Simulation summary

Within WC, VRuAgZn [F-43m] (in the VRuRhZn lattice) is found to have a computed band gap of 0.00 eV.

Sc2LaAl9 [R-3m] was studied in DFT (PBEsol), where its volume equals 18.6 Å³/atom.

Within SCAN, CaNiCuSi2 [I-4m2] is found to have a density of states within about 0.2 eV of the Fermi level of 0.465 states/eV per atom.

Mg2Si [Fm-3m] was studied in DFT (PBEsol), where its volume equals 21.1 Å³/atom. Measurements on it find a volume of 21.34 Å³/atom (diffraction).